DFT results

crystal & symmetry & case & theory & remark & result & observed \\
\hline
Al₆WTi & C2/m, #12 & - & EAM (force field) & doubtful: it relaxed to a cell whose proportions differ from the given one's by over 8%; without LO-TO splitting & maximum zone-center phonon frequency (no LO-TO splitting) 288 cm⁻¹ & - \\
MnP-type nickel monosilicide & Pnma, #62 & - & PET-OMat-S (machine-learned potential) & - & mean atomic volume 12.1 Å^3/atom & volume = 12.09 Å³/atom (diffraction) \\
Cs2SrV4O12 & P4/mmm & neutral V vacancy, 38-atom cell, from the pure elements & DFT (PBE) & doubtful & energy of formation 10.48 eV & - \\
ZrWS2Se2 & P3m1 & Cl substituting for S (next to 3 Zr), 25% Cl & LDA (VWN) & - & density of states within about 0.4 eV of the Fermi energy 0.332 states/eV per atom & - \\
WO₃ (tungsten trioxide) & Cmcm, #63 & Hᵢ⁰ defect, 32-atom cell, μ_i = μ_i(pure element) & DFT (PBE) & - & energy of formation 2.47 eV & - \\
Zn₄Cd₈Se₃S₅Te₄ & P1, #1 & - & PET-MAD-S 1.6 (machine-learned potential) & - & mean atomic volume 27.1 Å^3/atom & - \\
VTiO₄ & Cmmm, #65 & (100) facet, thickness t = 6.5 Å & PW91 & - & CBM depth below vacuum 5.53 eV & - \\
Co₂SiO₄ (cobalt orthosilicate) & Fd3̄m, #227 & Si_Co⁰ defect, 28-atom host supercell & DFT (PBE) & - & near-E_F spin polarization -99.85 %; total spin moment per cell 19 Bohr magnetons; maximum site-projected spin moment 2.464 Bohr magnetons & - \\